DFT results

| Compound | Space group | Case | Theory | Remark | Result | measured |
|---|---|---|---|---|---|---|
| cubic Ti2NbGa | Fm-3m | - | DFT (r2SCAN) | - | magnetization M 0.0 μ_B/atom | - |
| monoclinic MnInSi | P21 | - | DFT (r2SCAN) | - | formation energy from the elements -0.1 eV atom⁻¹ | - |
| BiSc3Te6 | P21/m | - | r²SCAN+rVV10 | - | magnetization M 0.0 μ_B/atom | - |
| triclinic Cd3Cr9TeS15 | P1 | - | DFT (r2SCAN) | - | ρ 4.28 g/cm3; energy above the lowest-energy combination of other phases 38 meV/atom; cohesive energy (E_coh) 3.85 eV atom⁻¹ | - |
| cubic Co3ZnGa3 | Ia-3d | - | DFT (r2SCAN) | - | formation energy from the elements -0.1 eV atom⁻¹ | - |
| Na2AgCr2O8 | P-1 | - | hybrid DFT (HSE06) | - | theoretical smallest direct gap 1.90 eV; ρ 3.19 g/cm3 | - |
| tetragonal MnCo2Ir | P4/mmm | - | DFT (r2SCAN) | - | theoretical bandgap energy 0.0 eV | - |
| monoclinic Sr3MoTe5 | P21/m | - | DFT (r2SCAN) | - | theoretical bandgap energy 0.0 eV | - |
| monoclinic MnMoO4 | Cc | - | r²SCAN+U | - | volume per atom 12 Å3/atom | MnMoO4 (C2/m): volume 14.23 Å³/atom (diffraction) |
| tetragonal Rb4Pd2O(AsO4)2 | P42/m | - | hybrid DFT (HSE06) | - | theoretical smallest direct gap 3.05 eV; theoretical E_g^SOC 3.02 eV | - |
| orthorhombic Si3PF | Cmc21 | - | hybrid DFT (HSE06) | - | theoretical bandgap energy 1.6 eV | - |
| AuSnF3 | I4/mmm | - | r²SCAN+rVV10 | - | volume per atom 15 Å3/atom | - |
| MnCu4C2S2 | P1 | - | r²SCAN+rVV10 | - | formation energy from the elements -0.2 eV atom⁻¹ | - |
| monoclinic Al2HfSe5 | P21/m | - | r²SCAN+rVV10 | - | formation energy from the elements -1.2 eV atom⁻¹ | - |
| cubic Ti3MnFe2N | Fd-3m | - | DFT (r2SCAN) | - | theoretical bandgap energy 0.0 eV | - |
| monoclinic Zr4PtSi4 | C2/m | - | DFT (r2SCAN) | - | formation energy from the elements -1.1 eV atom⁻¹ | - |
| orthorhombic NbCuSiSb | Cmcm | - | r²SCAN+rVV10 | - | volume per atom 17 Å3/atom | - |
| orthorhombic ZrTi2C | Pmmn | - | DFT (r2SCAN) | - | formation energy from the elements -0.5 eV atom⁻¹ | - |
| monoclinic IrSe2 | P21/c | NM calculation | r²SCAN+rVV10 | - | formation energy from the elements -0.3 eV atom⁻¹ | - |
| V2O3 | P-1 | - | r²SCAN+U | - | ρ 4.79 g/cm3 | V2O3 (rhombohedral, R-3c): density 4.82 g/cm³ |
| orthorhombic CoRhGe | Cmcm | - | DFT (r2SCAN) | - | formation energy from the elements -0.3 eV atom⁻¹ | - |
| cubic NdSc(BH4)6 | Fm-3 | - | r²SCANh | 4f levels left out | theoretical smallest direct gap 5.17 eV | - |
| tetragonal Mn2TeCl2 | I-4m2 | - | hybrid DFT (HSE06) | - | theoretical bandgap energy 3.2 eV | - |
| InN | F-43m | - | r²SCAN+rVV10 | - | formation energy from the elements -0.1 eV atom⁻¹ | InN (P63mc): formation enthalpy -4.8 kcal/mol, or -0.104 eV/atom (298 K) |